Compound	Symmetry	System	Functional	Remark	Maximum zone-center phonon frequency (no LO-TO splitting) [cm⁻¹]	measured
La2AgCu	Amm2	-	r2SCAN meta-GGA	without LO-TO splitting	127	-
Sr2PdSn3	Cm	-	MACE-MPA-0 (machine-learned potential)	without LO-TO splitting	141	-
MoSi2-type Au2Al	I4/mmm	-1% isotropic strain within the (001) plane	DFT-LDA	without LO-TO splitting	230	-
Sc3InN4	Pmmn	-	r2SCAN meta-GGA	without LO-TO splitting	656	-
BaMg	Pm-3m	-	DFT (PBEsol)	without LO-TO splitting	158	-
W4TiN5	P-6m2	-	DFT (PBEsol)	without LO-TO splitting	608	-
NbV2Rh3	P4/mmm	-	MACE-MPA-0 (machine-learned potential)	without LO-TO splitting	251	-
Ga4AlAs3N2	C2	4 GPa	PET-OMAD-S (machine-learned potential)	without LO-TO splitting	617	-
ScNi2P2	P-3m1	-	r2SCAN meta-GGA	without LO-TO splitting	370	-
V3Cr	Fm-3m	-	DFT-LDA	without LO-TO splitting	303	-
Al4Sn	I4/m	-	DFT (PBEsol)	without LO-TO splitting	264	-
ZrNbRu	I4mm	in the unit cell of TaNbRu	PET-MAD-S 1.6 (machine-learned potential)	without LO-TO splitting	287	-
MgScCu	I4mm	-	optPBE-vdW	without LO-TO splitting	243	-
YInGa2N4	I-4	-	r2SCAN+D3(BJ)-ATM	without LO-TO splitting	644	-
L12 ZrPt3	Pm-3m	-	DFT (PBEsol)	without LO-TO splitting	178	-
VOCl2Br	C2/m	-	HSE06+D3(BJ)	without LO-TO splitting	441	-
WB2 (tungsten diboride)	R-3m	-	HSE06 hybrid DFT	without LO-TO splitting	929	-
La3RuZn2	P4/mmm	-	DFT (PBEsol)	without LO-TO splitting	133	-
CaCdO2	P4/mmm	-	DFT (PBEsol)	without LO-TO splitting	398	-
γ-GaSe	R3m	+2% uniaxial strain along [1-100], other dimensions held	SevenNet-l3i5+D3(BJ) (machine-learned potential)	without LO-TO splitting	281	unstrained GaSe (γ, R3m): highest zone-centre phonon 307.4 cm⁻¹ (single crystal, 298 K, A1 mode, Raman scattering)
Ga2GeTe	I-42d	+3% isotropic strain within the (001) plane	PET-OMat-S (machine-learned potential)	without LO-TO splitting	258	-
HfGeO4	Pmmm	-	DFT (PBEsol)	without LO-TO splitting	877	-
CaAgCuSi2	I-4m2	3 GPa	HISS	without LO-TO splitting	475	-
Rb6H4IBr	C2/m	-	PET-OMat-S (machine-learned potential)	without LO-TO splitting	649	-
Bi2S3 (bismuth trisulfide)	R-3c	under uniaxial strain of +1.6% in the [0001] direction	SOGGA	without LO-TO splitting	286	-
Zr2Cr3Ir	R-3m	in the unit cell of Zr2V3Ir	HSE06 hybrid DFT	without LO-TO splitting	287	-
Cd3HgSb4As4	R3m	+4.5% isotropic strain within the (0001) plane	r2SCAN meta-GGA	without LO-TO splitting	159	-
ZrNbP	I4/mmm	-	r2SCAN meta-GGA	without LO-TO splitting	328	-
K6Au2IBr3	C2	-	DFT (PBEsol)	without LO-TO splitting	138	-
ScInY2N4	C2/m	-	HSE06 hybrid DFT	without LO-TO splitting	595	-
2H-tungsten disulphide	P63/mmc	under +6.75% shear between [0001] and [1-100]	PET-MAD-S 1.6+D3(BJ) (machine-learned potential)	without LO-TO splitting	424	WS2 (P63/mmc): highest zone-centre phonon 438 cm⁻¹ (at 300 K, by infrared reflectance, on a pressed pellet)
N2S3O2	C2/c	4 GPa	rVV10	without LO-TO splitting	1120	-